First-principles data

PET-MAD-S 1.6 (machine-learned potential) predicts that As1 Ga1 (-3% biaxial strain in the (001) plane, other dimensions held) has an E_strain of 19.89 meV/atom and a ⟨σ∥⟩ (tension positive) of -4.971 GPa.

vdW-DF2 gives Sc1 Se2 Tl1 (space group I4/mcm, no. 140) (remark: without LO-TO splitting) an ω_max(Γ) of 309 cm^-1.

DFT (PBEsol) gives rock-salt PbSe (-2.4% biaxial strain in the (001) plane) an E_strain of 16.68 meV/atom and a ⟨σ∥⟩ (tension positive) of -4.020 GPa.

HSEsol predicts that B1 CaTe has a theoretical E_gap of 2.18 eV. As measured, it has an optical gap of 4.1 eV.